high quartz (silicon(IV) oxide), (0001) biaxial strain, ε = -1%
functional: DFT-PBEsol
calculated band gap: 5.5 eV
measured: unstrained SiO2 (quartz, P3121): band gap = 9.0 eV (approximate)

trigonal Ga<sub>3</sub>CuCo (P3m1, No. 156), constrained to the CoCuAl<sub>3</sub> lattice
functional: DFT (LDA)
calculated band gap: 0.0 eV

monoclinic In<sub>3</sub>ScB<sub>2</sub>N<sub>6</sub> (Cm, No. 8)
functional: DFT-PBEsol
calculated band gap: 0.5 eV

monoclinic Al<sub>6</sub>C<sub>5</sub> (C2/m, No. 12), constrained to the Hf<sub>6</sub>C<sub>5</sub> lattice
functional: LAK
calculated band gap: 0.0 eV

zinc-blende gallium mononitride (F-43m, No. 216)
functional: DFT-PBE
calculated band gap: 1.6 eV
measured: band gap = 3.3 eV (zincblende, 0 K)

hexagonal BeNaSb (P6<sub>3</sub>/mmc, No. 194), (0001) biaxial strain, ε = -1.6%
functional: GW (G0W0 from PBE)
calculated band gap: 1.3 eV

trigonal SnBrI (P3m1, No. 156)
functional: SCAN
calculated band gap: 2.2 eV

trigonal cadmium(II) selenide (P3<sub>1</sub>21, No. 152)
functional: HSEsol
calculated band gap: 1.0 eV
measured: CdSe (wurtzite, P63mc): band gap = 1.75 eV (300 K)

cubic ordered PbS<sub>0.5</sub>Se<sub>0.5</sub> (Fd-3m, No. 227)
functional: DFT (LDA)
remark: doubtful: the gap is so narrow that the bands may be crossed or inverted
calculated band gap: 0.1 eV
measured: PbS0.5Se0.5 (alloy, Fm-3m): band gap = 0.33 eV (300 K)

Al2AsSb (R3m)
functional: PBEsol0
calculated band gap: 1.8 eV

PtNiGeSi (Pmc21), +1% biaxial strain in the (001) plane, other dimensions held
functional: vdW-DF-C09
calculated band gap: 0.0 eV

tetragonal tellurium(IV) oxide (P4<sub>3</sub>2<sub>1</sub>2, No. 96)
functional: DFT-PBE
calculated band gap: 2.8 eV
measured: optical gap = 3.75 eV (α)

RhGe (Pnma)
functional: DFT-PBEsol
calculated band gap: 0.0 eV
measured: band gap = 0 eV (B31 (MnP type), a metal, no gap)

PbSiO4 (Cmmm), on the lattice of HfSiO4
functional: DFT-HSE06
calculated band gap: 2.1 eV

tetragonal CdSnS<sub>2</sub> (P4/mmm, No. 123)
functional: r²SCAN+rVV10
calculated band gap: 0.0 eV

monoclinic ZnCd<sub>3</sub>Te<sub>2</sub>Se<sub>2</sub> (Pm, No. 6), (001) biaxial strain, ε = -1.5%
functional: DFT-HSE06
calculated band gap: 1.4 eV

tetragonal SbCoS<sub>3</sub> (P4mm, No. 99), at p = 7.5 GPa
functional: DFT (LDA)
calculated band gap: 0.0 eV

Y2Sb4Te9, sheet, on the lattice of Bi2Sb4Te9
functional: RPBE
calculated band gap: 1.1 eV

tetragonal PSN (P4/mmm, No. 123), constrained to the Ca<sub>2</sub>ScNbO<sub>6</sub> lattice
functional: DFT-PBE
calculated band gap: 1.4 eV
measured: unstrained Pb2ScNbO6 (alloy, Pm-3m): band gap = 3.2 eV (optical absorption edge)

SnHfSe<sub>2</sub>Te<sub>2</sub>, two-dimensional (2D) nanosheet, biaxial strain ε<sub>∥</sub> = +1.5%
functional: DFT (LDA)
calculated band gap: 0.0 eV

monoclinic ZnGeO<sub>2</sub> (C2/m, No. 12), at p = 3 GPa
functional: rev-vdW-DF2
calculated band gap: 1.0 eV

tetragonal MnNaAs (P4/nmm, No. 129), shear strain of +6.75% between the [110] and [001] directions
functional: DFT-PBEsol
calculated band gap: 0.4 eV

tetragonal AgCsO (I4/mmm, No. 139)
functional: DFT-PBEsol
calculated band gap: 1.4 eV

lanthanum(II) bromide, two-dimensional (2D) nanosheet, biaxial strain ε<sub>∥</sub> = +4%
functional: DFT-PBEsol
calculated band gap: 0.0 eV